First-principles data

When K2MgF4 [I4/mmm] is calculated with HSE06@PBE, the computed E_gap is 8.88 eV.
When MgSiN2 [P3m1] is calculated with PET-MAD-S 1.6 (machine-learned potential), the elastic constant C44 is 73.37 GPa, the Poisson's ratio (Voigt–Reuss–Hill average) is 0.240, the isotropic aggregate V_P is 9.619 km s⁻¹, the isotropic aggregate V_S is 5.623 km s⁻¹ and the elastic Debye temperature θ_D is 839.8 K. Experiment gives MgSiN2 (Pna21) a Poisson's ratio of 0.237 (ceramic), a longitudinal speed of sound of 10.33 km/s (polycrystal), a transverse speed of sound of 5.99 km/s (polycrystal) and a Debye temperature of 900 K (polycrystal, from elastic constants).
We ran DFT (LDA) on NaLiSe2 [P6_3/mmc] and found that its average volume per atom is 20.5 Å^3/atom.
When Ba2CuTeO6 [I4/mmm] (biaxially strained by +1% in the (110) plane) is calculated with MACE-MPA-0 (machine-learned potential) (remark: doubtful: it relaxed to a cell whose proportions differ from the given one's by over 8%), the average volume per atom is 14.7 Å^3/atom. As measured, unstrained Ba2CuTeO6 (I4/m) has a volume of 13.50 Å³/atom (diffraction).